Ir2CoAl3 [P4/mmm] by LDA (VWN) → magnetic moment 0.00 μB per atom
cubic Mn4Rh4Ir3RuSi4 [P-43m] by DFT-PBEsol → magnetic moment 1.16 μB per atom
tetragonal MnPd3Co3Pt [P4mm] by TM → magnetic moment 1.29 μB per atom
CsFeSb [P4/nmm], at 8 GPa by DFT (LDA) → magnetic moment 0.00 μB per atom
tetragonal CrGa3 [I4/mmm] by DFT-HSE06 (remark: not the ground state) → magnetic moment 0.88 μB per atom
orthorhombic MnGa2SbO8 [Cmmm], pressure: 20 GPa by DFT-r2SCAN → magnetic moment 0.17 μB per atom
orthorhombic Co7AgCuSn3 [Imm2] by HISS → magnetic moment 1.05 μB per atom
rhombohedral GdNaS2 [R-3m] by DFT-r2SCAN → magnetic moment 1.75 μB per atom [measured: saturation moment per atom 1.8 μB (powder, 0.5 K, SQUID magnetometry)]
orthorhombic Ba2MnSe4 [Fmmm] by DFT (LDA) (remark: not the ground state) → magnetic moment 0.00 μB per atom
tetragonal ErIrSi3 [I4mm], uniaxial ε_[001] = +1.6%, ε⊥ = 0 by PBEsol+SOC → magnetic moment 0.48 μB per atom
monoclinic MgV2P2O10 [C2/m] by HSE12s → magnetic moment 0.13 μB per atom
tetragonal DyNiSb [P4_2/mmc] by DFT-r2SCAN → magnetic moment 1.63 μB per atom